Calculated properties

When tetragonal F5 Na1 O1 Rb2 Zr1 (I4mm, no. 107) is calculated with sX-LDA, the calculated energy band gap is 6.80 eV.
We ran r2SCAN+SOC on trigonal Cd4 Hg1 Te6 Zn1 (P3m1, no. 156) and found that its calculated energy band gap is 0.43 eV.
When beta-GaSe (P63/mmc) (+1.5% uniaxial strain along [1-100]) is calculated with rVV10, the calculated energy band gap is 0.24 eV. Experimentally, unstrained GaSe (P63/mmc) has a band gap of 2.0 eV.
We ran HSE06 on rhombohedral F6 Ni1 Sn1 (R-3, no. 148) (-3% uniaxial strain along [0001]) and found that its calculated energy band gap is 5.37 eV.
We ran HSE06 on orthorhombic Al4 Hg3 Sr2 Zn1 (Amm2, no. 38) and found that its calculated energy band gap is 0.00 eV.
We ran DD-r2SCANH on monoclinic Hg1 Sc2 Se2 Te2 (C2, no. 5) and found that its calculated energy band gap is 2.00 eV.
We ran evGW0@r2SCAN on ScGaWO6 (P-31c) and found that its calculated energy band gap is 4.06 eV.
We ran r2SCAN0 on rhombohedral As2 Na4 Zn1 (R-3m, no. 166) and found that its calculated energy band gap is 2.09 eV.
When trigonal Ba1 O6 Pd2 Ra1 (P3m1, no. 156) is calculated with HSE06, the calculated energy band gap is 3.39 eV.
When trigonal Mg2 S3 Se1 Zn2 (P3m1, no. 156) (on the lattice of Cd2Zn2S3Se) is calculated with LDA, the calculated energy band gap is 1.63 eV.
When monoclinic Ag2 Au1 Cl6 Na3 (C2/m, no. 12) is calculated with HSE06, the calculated energy band gap is 4.54 eV.
When Pd5Mg (P-62m) (on the lattice of Pd5Zn) is calculated with WC, the calculated energy band gap is 0.00 eV.
We ran HISS on monoclinic Ba2 La1 Nb1 O6 (C2/m, no. 12) and found that its calculated energy band gap is 5.32 eV.
When triclinic O3 Si1 Zn1 (P-1, no. 2) is calculated with BEEF-vdW, the calculated energy band gap is 3.16 eV.
When cotunnite (PbCl2) (Pnma, no. 62) (at 2 GPa) is calculated with GGA-PBEsol, the calculated energy band gap is 3.61 eV. As measured, PbCl2 (orthorhombic, Pnma) at ambient pressure has a band gap of 4.86 eV (5 K, from n=1 and n=2 excitons, assumed hydrogenic, exciton series).
When tetragonal La1 P1 Pd5 (P4/mmm, no. 123) is calculated with LDA, the calculated energy band gap is 0.00 eV.
We ran DD-r2SCANH on trigonal Ag2 Cs1 Na1 Te2 (P-3m1, no. 164) and found that its calculated energy band gap is 1.44 eV.
When orthorhombic Cd1 P2 (Pna21, no. 33) (-0.5% uniaxial strain along [010]) is calculated with r2SCAN50, the calculated energy band gap is 4.26 eV. In experiments on unstrained Cd1 P2 (phase not stated), the band gap is 2.02 eV.
We ran HSE06 on CoNi5 (Cmmm) and found that its calculated energy band gap is 0.00 eV.
When orthorhombic Hf1 Li2 Na2 Te4 (C222, no. 21) is calculated with evGW0@r2SCAN, the calculated energy band gap is 4.87 eV.
We ran HSE06 on trigonal Hg1 Se2 Te2 Zn3 (P3m1, no. 156) (+3% uniaxial strain along [11-20], other dimensions held) and found that its calculated energy band gap is 0.48 eV.
We ran rev-vdW-DF2 on LaZr3 (Pmm2) and found that its calculated energy band gap is 0.00 eV.
When tetragonal Al1 B1 Ga2 N4 (P-42m, no. 111) is calculated with B3PW91, the calculated energy band gap is 4.65 eV.
When orthorhombic S1 Sn1 Te1 (I212121, no. 24) (-3% uniaxial strain along [100], other dimensions held) is calculated with HSE06, the calculated energy band gap is 1.76 eV.